Computed values

According to DFT-r2SCAN, the neutral Ba_i defect in BaPbHf2O6 (Pmm2) (relative to the pure elements, supercell of 30 atoms) (remark: doubtful: it includes the strain energy of another functional's geometry) has a defect formation energy of 1.61 eV.
According to r2SCAN+rVV10, the (001) face of epsilon-FeSi (P213) (20.0 Å slab) (remark: doubtful) has a computed band gap of 0.00 eV. As measured, bulk FeSi (cubic B20, P213) has a band gap of 0.07 eV (single crystal, infrared reflectivity).
According to DFT-PBEsol, Pt2GeSi (Pm) has an energy of formation of -0.62 eV per atom.
At the DFT-PBE level, ordered In0.5Ga0.5Bi (P42/nmc) (remark: without LO-TO splitting) shows a top optical phonon of 124 cm⁻¹.
According to B3LYP, the neutral Se_i defect in defect chalcopyrite ZnIn2Se4 (simulation box of 35 atoms) has a computed widest gap near the Fermi level of 2.041 eV and a computed gap between filled and empty levels of 2.041 eV. Experimentally, undoped ZnIn2Se4 (defect chalcopyrite, I-4) has a band gap of 1.82 eV (photoelectric).
According to DFT (LDA), the neutral V_N defect (next to 3 Hf and 3 Ti) in HfZrTiN3 (P3m1) (relative to the pure elements, supercell of 24 atoms) (remark: doubtful: it includes the strain energy of another functional's geometry) has a defect formation energy of 3.68 eV.
At the DFT-PBEsol level, MnAuZn2 (P4/mmm) shows a lattice constant a of 2.784 Å, a lattice constant c of 7.293 Å, a density of 11.24 g/cm³, a mean distance to the nearest neighbour of 2.638 Å and a shortest distance between two atoms of 2.591 Å.
At the DFT-PBE level, the (110) face of rock-salt HfN (Fm-3m) (9.6 Å slab) shows a surface energy of 2.61 J/m².
According to DFT-PBEsol, the (110) face of tetrataenite (NiFe) (8.7 Å slab) has a net moment of 1.69 μB per atom.
At the DFT (LDA) level, the (111) face of RhAl3 (Pm-3m) (4.4 Å slab) (remark: doubtful: it includes the strain energy of another functional's geometry) shows a surface energy of 1.10 J/m².
At the DFT-PBE level, the neutral V_Se defect (next to 2 Sn and 1 Zr) in ZrSnSe4 (Imma) (simulation box of 24 atoms) shows a mean outward shift of the defect site's first shell of neighbours of 0.321 Å and a largest shift of a host atom of 0.504 Å.
According to PBE+D3(BJ), Hf3Se5S (P31m) (remark: doubtful) has a hole mass (harmonic mean over directions) of 0.294 m_e.
At the DFT (LDA) level, Ba2SrHg3 (P-3m1) shows a density of states within about 0.4 eV of the Fermi level of 0.698 states/eV per atom.
At the DFT-r2SCAN level, the (100) face of LaRu2Si2 (I4/mmm) (4.2 Å slab) shows a work function of 4.12 eV.
According to MACE-MPA-0 (machine-learned potential), Cs2SnI6 (Fm-3m) has an energy of formation of -1.09 eV per atom.
According to DFT (LDA), the (11-20) face of MnSiSb2 (P3m1) (6.0 Å slab) (remark: doubtful: it includes the strain energy of another functional's geometry) has a surface energy of 0.50 J/m².
At the DFT-PBEsol level, CrMo3C2N2 (P-6m2) shows an energy of formation of -0.37 eV per atom.
According to MACE-MPA-0 (machine-learned potential), tetragonal Na3PS4 has an energy of formation of -0.89 eV per atom.
At the HSE06@PBE level, the (110) face of chalcopyrite Ga0.5Al0.5P (5.8 Å slab) shows an ionization potential of 6.01 eV.
According to DFT-PBEsol, the (11-20) surface of GeSiCSn (R3m) (7.5 Å film) (remark: doubtful: it includes the strain energy of another functional's geometry) has a surface energy of 1.18 J/m².
According to DFT-PBEsol, the (100) face of MnFeB2 (Pmn21) (7.4 Å slab) has a net moment of 0.78 μB per atom.
According to PBE+D3(BJ), a free-standing 2D crystal of BiSbSTe2 (R3m) (layer count 2) has a mean electron mass of 0.09 electron masses.
According to rVV10, ordered NaZnAs0.5Sb0.5 (P4mm) (remark: doubtful) has a density of states within about 0.4 eV of the Fermi level of 0.083 states/eV per atom.
At the PET-OMat-S (machine-learned potential) level, a neutral As-on-In antisite in In3GaAs4 (P-43m) (32-atom cell, from the pure elements) shows a defect formation energy of 1.41 eV.
According to PBE0, S substituting for Cl in rock-salt NaCl (Fm-3m) (1 in 27) has a computed widest gap near the Fermi level of 3.473 eV, a computed gap between filled and empty levels of 2.654 eV, a net spin moment of the cell of 1 μB and a largest spin moment on one atom of 0.503 μB. Measurements on undoped NaCl (NaCl structure, Fm-3m) find a band gap of 8.5 eV (approximate value).
At the DFT-PBEsol level, CdZnAl3GaO8 (R3m) shows an energy of formation of -2.38 eV per atom.
According to DFT-PBE, HfZr2TiSO7 (C2) has a computed band gap of 1.93 eV.
According to LAK, pyrite-type AuSb2 has a density of states within about 0.4 eV of the Fermi level of 0.397 states/eV per atom.
At the DFT-PBE level, the (010) face of alumotantite (AlTaO4) (11.3 Å slab) shows an electron affinity of 3.68 eV.
According to DFT-PBE, the (110) surface of V2FePd (P4/mmm) (7.6 Å film) (remark: doubtful) has a surface energy of 2.24 J/m².
According to MS2, the (010) surface of FeB-type HfSi (Pnma) (7.5 Å film) has a work function of 3.59 eV.
At the DFT (LDA) level, the (11-20) surface of α-MnTe (P63/mmc) (4.2 Å film) (remark: not the ground state; doubtful: it includes the strain energy of another functional's geometry) shows a surface energy of 0.52 J/m².